| Compound | Symmetry | Case | Method | Remark | Computed band gap [eV] | measured |
|---|---|---|---|---|---|---|
| perovskite ZrBaS<sub>3</sub> | Pnma | (010) in-plane biaxial strain of -4.5% | HSE06@PBE | - | 1.54 | unstrained ZrBaS3 (Pnma): band gap = 1.78 eV (powder, diffuse reflectance) |
| scheelite-type ReNaO<sub>4</sub> | - | - | PBEsol0 | - | 5.93 | - |
| trigonal ScLiS<sub>2</sub> | P3m1 | - | HSEsol | - | 1.53 | - |
| AlB3N4 | Pm | -1% uniaxial strain along [100] | GW (G₀W₀@PBEsol) | - | 4.20 | - |
| AgInSn | Imm2 | - | BLYP | - | 0.00 | - |
| fluorite-type HgF<sub>2</sub> | - | using the CdF<sub>2</sub> cell parameters | LDA+U | - | 0.67 | - |
| AlVC2 | P3m1 | - | DFT (PBE) | - | 0.00 | - |
| HfSn3O8 | Cmmm | - | GLLB-SC | - | 4.17 | - |
| TiO2 | Pca21 | on the lattice of ZrO2 | PBEsol+U | - | 2.36 | unstrained TiO2 (anatase, I41/amd): band gap = 3.2 eV (bulk value) |
| monoclinic SnGaScMgN<sub>4</sub> | Pm | (100) in-plane biaxial strain of +1.2% | PW91 | - | 1.06 | - |
| rhombohedral Ga<sub>2</sub>Cr<sub>3</sub>Mo<sub>3</sub> | R32 | using the Mo<sub>3</sub>Cr<sub>3</sub>Si<sub>2</sub> cell parameters | r2SCAN meta-GGA | - | 0.00 | - |
| tetragonal Co<sub>5</sub>Fe<sub>2</sub> | I4/mmm | (001) plane strained biaxially by -1.5%, remaining dimensions unchanged | DFT-LDA | doubtful | 0.00 | - |
| stannite Cu2HgSnSe4 | I-42m | - | WC | - | 0.00 | band gap = 0.17 eV (stannite, 300 K, direct) |
| tetragonal NiPt<sub>2</sub>Fe | P4/mmm | (110) plane strained biaxially by +3%, remaining dimensions unchanged | DFT (PBE) | - | 0.00 | - |
| elpasolite AlLiNa<sub>2</sub>H<sub>6</sub> | - | under uniaxial strain of -2% in the [110] direction | HSE06@PBE | - | 3.73 | - |
| Ti2PtSe2Te4 | P3m1 | - | DFT-LDA | - | 0.00 | - |